Calculated properties

VWMoMn (space group P42/mmc) / r2SCAN meta-GGA / volume: 13.9 Å^3/atom
CaLa$_2$O$_4$ (space group Fd$\bar{3}$m, #227) / CAM-B3LYP / volume: 18.8 Å^3/atom
InLuSc$_2$Se$_8$Tl$_4$ (space group C2/m, #12), at 1 GPa / SevenNet-l3i5 (machine-learned potential) / volume: 26.9 Å^3/atom
CoGe$_2$Ir$_3$ (space group P$\bar{6}$m2, #187), at 8 GPa / r2SCAN meta-GGA / volume: 13.3 Å^3/atom
Hf$_3$Se$_8$Ti (space group R$\bar{3}$m, #166) / rev-vdW-DF2 / volume: 24.8 Å^3/atom
TaHgCu (space group P4/nmm) / DFT (PBEsol) / volume: 16.8 Å^3/atom
B$_3$Ga$_2$NP$_4$ (space group R3m, #160) / DFT (PBEsol) / volume: 13.5 Å^3/atom
LaLuN$_2$ (space group P4/mmm, #123) / r2SCAN-L / volume: 16.1 Å^3/atom
Rh$_2$TaTi (space group P4/mmm, #123) / r2SCAN meta-GGA / volume: 15.5 Å^3/atom
Ti5W3C2N2 (space group C2) / r2SCAN meta-GGA / volume: 12.6 Å^3/atom
B$_2$Fe$_3$U (space group P6/mmm, #191) / CHGNet 0.3.0 (machine-learned potential) / volume: 10.8 Å^3/atom [experiment: volume 11.04 Å³/atom (diffraction)]
MgMnPd6 (space group I4mm) / PET-OMat-S (machine-learned potential) / volume: 15.4 Å^3/atom